NiAu (R-3m), neutral Ni-on-Au antisite, 32-atom cell by DFT-PBE → largest local magnetic moment (spin contribution) 0.569 Bohr magnetons
NiVSi (F-43m) by DFT-PBEsol → largest local magnetic moment (spin contribution) 0.741 Bohr magnetons
MnCd2S3(010) surface (Imm2), film 12.1 angstroms in thickness by DFT-PBEsol → largest local magnetic moment (spin contribution) 4.087 Bohr magnetons
MnSc2GeTe5 (P3m1) by DFT (LDA) → largest local magnetic moment (spin contribution) 4.435 Bohr magnetons
cubic perovskite MnKF3 by DFT-PBE → largest local magnetic moment (spin contribution) 4.817 Bohr magnetons [observed: ordered moment 5.1 μB (perovskite, for Mn, neutron diffraction)]
Bi2FeAlO6 (R3) by revTPSS → largest local magnetic moment (spin contribution) 3.987 Bohr magnetons
Ce2NAs, thin (11-20)-oriented layer, ca. 8 Å thick, in the ordered crystal's own setting, outermost Ce sites occupied by La by DFT-r2SCAN → largest local magnetic moment (spin contribution) 0.742 Bohr magnetons
TiCrO4 (Pmn21), (100) surface, 8.7 Å film by DFT-PBEsol → largest local magnetic moment (spin contribution) 2.017 Bohr magnetons
L21 FeCo2Si by DFT-PBE → largest local magnetic moment (spin contribution) 2.782 Bohr magnetons [observed: ordered moment 2.6 μB (L2_1 full Heusler, for Fe, 300 K, XMCD at L2)]
AlGa5As6 (R3), neutral arsenic on the gallium site (site 3 of 3), supercell size: 48 atoms by DFT (LDA) → largest local magnetic moment (spin contribution) 0.000 Bohr magnetons
beta-H2CoO2 by DFT-HSE06 → largest local magnetic moment (spin contribution) 2.744 Bohr magnetons
B2 CoFe (Pm-3m) by DFT-PBEsol → largest local magnetic moment (spin contribution) 2.703 Bohr magnetons [observed: ordered moment 2.8 μB (for Fe, ordered alloy, approximate, neutron diffraction and magnetization)]